DFT results

[GGA-PBEsol] ZnSnSbAs (space group I2₁2₁2₁), (1+1) SL: N(E) within ~0.4 eV of EF = 0.067 states/eV per atom
[r2SCAN+D4] ordered InSe₀.₅S₀.₅, nanosheet (remark: doubtful): E_vac − E_VBM = 6.6 eV
[LDA] tungsten(IV) sulfide, nanosheet, bilayer, 180° twist, S on top of W: calculated smallest direct gap = 1.945 eV
[r²SCAN] HgGeSe₂, nanosheet, double layer, interlayer rotation 180°, Se–Se eclipsed across the interface (remark: doubtful: the gap is so narrow that the bands may be crossed or inverted): calculated electronic band gap = 0.0 eV
[GGA-PBEsol] PdTeSe (space group P3m1): ΔEf = -0.4 eV/atom
[PET-OMat-S (machine-learned potential)] ordered CsI₀.₅Br₀.₅ (space group Pmmm), (3+3) SL: K0 = 11 GPa
[HSE06] PbBi₂Te₄, nanosheet, parallel-stacked bilayer, Te on top of Te: conduction band minimum below the vacuum level = 4.3 eV
[LDA] Cu₂NiSn (space group Cmcm): volume = 13 Å^3/atom [lab value: Cu2NiSn (Fm-3m): volume 13.26 Å³/atom (diffraction)]
[HSE06] Bi2SeTe2, sheet, two layers, parallel, Te over Se: calculated smallest direct gap = 0.875 eV
[HSEsol] Ga2SeS, sheet: calculated electronic band gap = 3.1 eV
[rev-vdW-DF2] NbNI, nanosheet, parallel-stacked bilayer, I on top of I: workfunction = 3.8 eV
[rev-vdW-DF2] TiReS₂Se₂ (space group P3m1): ΔEf = -0.7 eV/atom
[HSE06] ZrSSe, nanosheet, bilayer, 180° twist, Se on top of Zr (remark: doubtful): E_vac − E_VBM = 6.2 eV
[PET-OMat-S (machine-learned potential)] ordered PdGe₀.₅Si₀.₅ (space group Pmc2₁): ΔEf = -0.5 eV/atom
[LDA] MoSeTe, nanosheet, bilayer, parallel stacking, Te above a hollow site (remark: doubtful): E_vac − E_VBM = 5.5 eV
[r²SCAN] YTaSiGe (space group Pmc2₁), (1+1) SL: N(E) within ~0.4 eV of EF = 0.312 states/eV per atom